DFT results

At the GW (G₀W₀@PBE) level, Y2O2Te (I4/mmm) shows a computed smallest direct gap of 3.386 eV. According to LDA, ordered BiSbS1.5Te1.5 (Cm) (remark: doubtful: the gap is so narrow that the bands may be crossed or inverted) has a computed smallest direct gap of 0.085 eV. According to PBEsol, monoclinic NaOH (P21/m) (+2.25% biaxial strain in the (010) plane, other dimensions held) has a computed smallest direct gap of 2.802 eV. At the HSE03 level, ordered Cd0.5Zn0.5O (P3m1) (biaxial ε_∥ = +2%, (0001) plane) shows a computed smallest direct gap of 1.252 eV. Experiment gives GaP (wurtzite, P63mc) a band gap of 2.13 eV (nanostructure, 4 K). According to WC, wurtzite GaP (P63mc) has a computed smallest direct gap of 1.255 eV. In the lab, AlLaO3 (R-3c) shows a band gap of 5.6 eV (single crystal, optical measurement). According to HSE06@PBE, rhombohedral AlLaO3 has a computed smallest direct gap of 6.060 eV. According to RPBE+D3, an ultrathin sheet of Bi2Se2Te has a computed smallest direct gap of 1.316 eV. In experiments on HfO2 (phase not stated), the smallest direct gap is 5.9 eV. According to LDA, HfO2 (Pca21) has a computed smallest direct gap of 4.534 eV. At the PBE0@PBE level, MgO2Sn (P4mm) shows a computed smallest direct gap of 3.593 eV. When S2Sn (CdI2 type, P-3m1) at ambient pressure is measured, the smallest direct gap is 2.88 eV (single crystal, forbidden direct transitions, optical absorption). According to GW (G₀W₀@PBE), 2H-S2Sn (under 4.5 GPa) has a computed smallest direct gap of 2.344 eV. According to GLLB-SC, ordered Ge0.5Si2.5N4 (Pm) has a computed smallest direct gap of 6.225 eV. According to r2SCAN, HgTe6Zn5 (Cm) (biaxial ε_∥ = -1%, (100) plane) has a computed smallest direct gap of 1.326 eV.